Calculated properties

| formula | space group | case | lab value | functional | result |
|---|---|---|---|---|---|
| RuSi2 | Fm-3m | - | - | DFT-PBE | lowest Γ-point phonon frequency excluding acoustic modes (imaginary reported as negative) 233.2 cm-1 |
| Sc2AlGaN4 | Pm | - | - | SevenNet-l3i5 (machine-learned potential) | lowest Γ-point phonon frequency excluding acoustic modes (imaginary reported as negative) 101.7 cm-1 |
| BaSrCl4 | P4/mmm | - | - | DFT-PBEsol | lowest Γ-point phonon frequency excluding acoustic modes (imaginary reported as negative) 70.55 cm-1; direction-averaged optical dielectric constant 3.024; polarization-averaged long-wavelength refractive index 1.739; birefringence n_∥ − n_⊥ relative to the optic axis 0.006 |
| Ge-II | - | - | - | PET-OMAD-S (machine-learned potential) | lowest Γ-point phonon frequency excluding acoustic modes (imaginary reported as negative) 75.83 cm-1 |
| Cu2AuSn | Fm-3m | - | - | PET-OMat-S (machine-learned potential) | lowest Γ-point phonon frequency excluding acoustic modes (imaginary reported as negative) 92.88 cm-1 |
| AuInI4 | C2/m | - | - | MACE-MPA-0+D3(BJ) (machine-learned potential) | lowest Γ-point phonon frequency excluding acoustic modes (imaginary reported as negative) -30.32 cm-1 |
| YAlO3 | Cm | - | YAlO3 (orthorhombic distorted perovskite (Pbnm), Pnma): electronic permittivity 3.7 (single crystal, along c, 300 K, spectroscopic ellipsometry); YAlO3 (perovskite): refractive index 1.94 (emission peak 347 nm) | DFT-PBE | lowest Γ-point phonon frequency excluding acoustic modes (imaginary reported as negative) -112.5 cm-1; direction-averaged optical dielectric constant 3.797; polarization-averaged long-wavelength refractive index 1.949 |
| ZrI4 | P-43m | - | - | DFT (LDA) | lowest Γ-point phonon frequency excluding acoustic modes (imaginary reported as negative) 34.97 cm-1 |
| CrF2 | P21/c | +2.4% biaxial strain in the (100) plane | - | CHGNet 0.3.0+D3(BJ) (machine-learned potential) | lowest Γ-point phonon frequency excluding acoustic modes (imaginary reported as negative) 75.50 cm-1 |
| MoPt | P4/mmm | - | - | EAM (force field) | lowest Γ-point phonon frequency excluding acoustic modes (imaginary reported as negative) 101.3 cm-1 |
| SnSi4C5 | P3m1 | - | - | PET-OMat-S (machine-learned potential) | lowest Γ-point phonon frequency excluding acoustic modes (imaginary reported as negative) 107.8 cm-1 |
| InGaSe2 | - | atomically thin sheet, +2% uniaxial strain along a shortest lattice vector | - | DFT-PBEsol | lowest Γ-point phonon frequency excluding acoustic modes (imaginary reported as negative) 43.87 cm-1 |
| rutile GeO2 | P42/mnm | at 15 GPa | GeO2 (P42/mnm) at ambient pressure: electronic permittivity 4.4 (along c); GeO2 (crystalline, 6-coordinated Ge, P42/mnm) at ambient pressure: refractive index 2.016 (at 589 nm, mean over crystal directions if anisotropic); GeO2 (hexagonal, P3121) at ambient pressure: size of the birefringence 0.04 | r2SCAN+D3(BJ)-ATM | lowest Γ-point phonon frequency excluding acoustic modes (imaginary reported as negative) 134.3 cm-1; direction-averaged optical dielectric constant 3.829; polarization-averaged long-wavelength refractive index 1.957; birefringence n_∥ − n_⊥ relative to the optic axis 0.084 |
| cubic Ag2O | Pn-3m | +1.5% uniaxial strain along [110] | - | DFT-PBEsol | lowest Γ-point phonon frequency excluding acoustic modes (imaginary reported as negative) 41.13 cm-1 |
| TlBiS2 | R-3m | - | - | DFT (r2SCAN) | lowest Γ-point phonon frequency excluding acoustic modes (imaginary reported as negative) 38.92 cm-1 |
| GaInAsSb | R3m | +4.5% uniaxial strain along [0001], other dimensions held | - | DFT (LDA) | lowest Γ-point phonon frequency excluding acoustic modes (imaginary reported as negative) 47.64 cm-1 |